Compound & Symmetry & Theory & Remark & a-axis lattice constant [Å] & Mass per unit volume [g cm⁻³] & Average nearest-neighbor distance [Å] & Pd–neighbour distance averaged over the 12 closest atoms [Å] & experimental value \\
\hline
MnPd & P4/mmm & DFT (PBEsol) & not the ground state & 2.925 & 9.309 & 2.666 & 2.752 & a = 2.877, c = 3.585 Å (diffraction) \\